{"compound": "trigonal Nb2MoCN2", "space_group": "P3m1", "method": "PBEsol", "bulk elastic modulus [GPa]": 344}
{"compound": "trigonal InGaN2", "space_group": "P3m1", "method": "PBEsol", "average volume per atom [Å^3/atom]": 13.4}
{"compound": "tetragonal rubidium azide (RbN3)", "space_group": "P4/mmm", "method": "PBEsol", "remark": "without LO-TO splitting", "top zone-centre optical mode [1/cm]": 2159, "lab value": "RbN3 (I4/mcm): highest zone-centre phonon = 2008 cm⁻¹ (infrared)"}
{"compound": "rhombohedral ScAlN2", "space_group": "R3m", "method": "r²SCAN+rVV10", "average volume per atom [Å^3/atom]": 12.4}
{"compound": "c-boron nitride", "method": "PBEsol", "G_Hill [GPa]": 388.2, "modulus of elasticity (Hill average) [GPa]": 872.0, "elastic tensor component C11 [GPa]": 792.2, "elastic tensor component C12 [GPa]": 182.3, "elastic tensor component C44 [GPa]": 456.3, "lab value": "shear modulus = 405 GPa (cubic (c-BN)), Young's modulus = 850 GPa (cubic, polycrystal, bulk, 100 nm indent depth, nanoindentation), C11 = 820 GPa (cubic (c-BN)), C12 = 190 GPa (cubic (c-BN)), C44 = 480 GPa (cubic)"}
{"compound": "rocksalt strontium sulphide", "system": "pressurized to 4 GPa", "method": "PBE", "bulk elastic modulus [GPa]": 65, "lab value": "SrS (Fm-3m) at ambient pressure: bulk modulus = 58 GPa"}
{"compound": "cubic Laves phase LuAl2", "method": "PBE", "density of electronic states g(E) within roughly 0.2 eV on either side of the Fermi level [states/eV per atom]": 0.582}
{"compound": "tetragonal Al4PAsSb2", "space_group": "I-42m", "method": "WC", "calculated Eg (direct) [eV]": 0.612}
{"compound": "Ti2CuAl", "space_group": "P3m1", "method": "r²SCAN", "density of electronic states g(E) within roughly 0.2 eV on either side of the Fermi level [states/eV per atom]": 0.527, "mean carrier speed at the Fermi energy [10⁵ m/s]": 2.910, "intraband plasma frequency ωp (isotropic average) [eV]": 2.907, "ab-plane unscreened plasma frequency [eV]": 3.397, "intraband plasma frequency ωp (E ∥ c) [eV]": 1.506, "(ρλ)_avg over directions [10⁻¹⁶ Ω m²]": 18.25}
{"compound": "rhombohedral InAlN2", "space_group": "R3m", "method": "PBEsol", "remark": "without LO-TO splitting", "top zone-centre optical mode [1/cm]": 717}
{"compound": "trigonal TaNbSi", "space_group": "P3m1", "method": "LDA", "density of electronic states g(E) within roughly 0.2 eV on either side of the Fermi level [states/eV per atom]": 0.491, "mean carrier speed at the Fermi energy [10⁵ m/s]": 5.510}
{"compound": "zinc(II) oxide (ZnO)", "method": "PBEsol", "bulk elastic modulus [GPa]": 147, "lab value": "bulk modulus = 136 GPa (wurtzite (B4), powder, 300 K, high-pressure XRD)"}
{"compound": "B2 ScRu", "space_group": "Pm-3m", "method": "PET-MAD-S 1.6 (machine-learned potential)", "polycrystalline longitudinal elastic wave velocity vl [km s⁻¹]": 5.206, "transverse sound velocity vt of the polycrystalline aggregate [km s⁻¹]": 2.711, "Debye characteristic temperature from elastic data [K]": 356.1}
{"compound": "tetragonal diplatinum silicide (Pt2Si)", "space_group": "I4/mmm", "system": "pressurized to 3 GPa", "method": "PBEsol", "wavenumber of the lowest-lying optical phonon at the Brillouin zone centre (negative if imaginary) [1/cm]": 141.8, "basal-plane resistivity due to electron-phonon scattering at room temperature [μΩ cm]": 4.529, "ρc (phonon-limited, 300 K) [μΩ cm]": 3.375, "dimensionless electron–phonon coupling λel-ph": 0.261, "mean free path le of conduction electrons at room temperature [nm]": 37.26, "lab value": "Pt2Si (I4/mmm): resistivity = 35.2 μΩ cm (film, 295 K, four-point probe)"}
{"compound": "cubic Cs3LiF4", "space_group": "Pm-3m", "method": "PBEsol", "volumetric mass density [g/cm³]": 4.168, "⟨dNN⟩ [Å]": 2.884, "a [Å]": 5.768, "average distance d_avg from Li to the 6 nearest atoms [Å]": 2.884, "average distance d_avg from Cs to the 6 nearest atoms [Å]": 2.884}
{"compound": "AlB2-type lutetium diboride", "method": "PBEsol", "density of electronic states g(E) within roughly 0.4 eV on either side of the Fermi level [states/eV per atom]": 0.291, "G_Hill [GPa]": 185.9, "modulus of elasticity (Hill average) [GPa]": 419.4, "elastic tensor component C11 [GPa]": 453.3, "elastic tensor component C12 [GPa]": 50.86, "elastic tensor component C13 [GPa]": 78.93}